Computed values

Zr2PdZn [P4/mmm] by DFT-PBEsol -> resistivity times mean free path, ρλ (in the basal plane) 12.11 10⁻¹⁶ Ω m², resistivity times mean free path, ρλ (along c) 9.040 10⁻¹⁶ Ω m², Poisson's ratio (Hill average) 0.387, longitudinal speed of sound in a polycrystal 4.670 km/s, transverse speed of sound in a polycrystal 2.007 km/s, elastic Debye temperature 257.9 K
B3 BeS by r²SCAN+D3(BJ) -> volume 14.2 Å³ per atom
InGa3As2Sb2 [Amm2] by DFT (r2SCAN) (remark: without LO-TO splitting) -> highest zone-center phonon 232 cm⁻¹
stannite-type Ag2ZnGeSe4 by DFT (r2SCAN) -> calculated band gap 0.22 eV
ordered Mg0.5Hg0.5S [C2/m] by DFT-PBEsol -> elastic Debye temperature 193.7 K
ordered Rb0.5K0.5Cl [Fm-3m] by revPBE0 -> volume 31.4 Å³ per atom
defect chalcopyrite CdIn2Te4, at 1 GPa by vdW-DF3-opt2 -> volume 34.1 Å³ per atom; vs measured: CdIn2Te4 (I-4) at ambient pressure: volume 34.10 Å³/atom (diffraction)
ordered Mg0.5Cd0.5S [P3m1], [1-100] axis strained uniaxially by -3% by BEEF-vdW -> energy relative to the unstrained cell 3.667 meV/atom, uniaxial stress, positive in tension -1.460 GPa
ScInS2 [R-3m], -1.5% biaxial strain in the (0001) plane by DFT (r2SCAN) -> calculated band gap 0.56 eV
Ti3VC3N [R3m] by PET-OMat-S (machine-learned potential) -> lowest optical phonon at the zone centre (negative if imaginary) 152.5 cm⁻¹
Hf4NbWAl6 [C2/m] by HISS -> density of states within about 0.4 eV of the Fermi level 0.433 states/eV per atom
B2 NiMn by DFT-PBEsol -> magnetic moment 2.14 μB per atom
CsCuSe [Cmcm] by MACE-MPA-0+D3(BJ) (machine-learned potential) -> shear modulus (Hill average) 6.73 GPa, Young's modulus (Hill average) 17.91 GPa, Poisson's ratio (Hill average) 0.331, longitudinal speed of sound in a polycrystal 2.486 km/s, transverse speed of sound in a polycrystal 1.249 km/s, elastic Debye temperature 127.1 K
C2Cl4S2 [P2_1/c], at 1.5 GPa by PET-OMat-S+D3(BJ) (machine-learned potential) (remark: without LO-TO splitting) -> highest zone-center phonon 827 cm⁻¹
NbVP [P-62m] by DFT (LDA) -> density of states within about 0.2 eV of the Fermi level 0.521 states/eV per atom
Be4CdZn3S8 [P3m1] by PBEsol+D3(BJ) -> electron effective mass 0.33 electron masses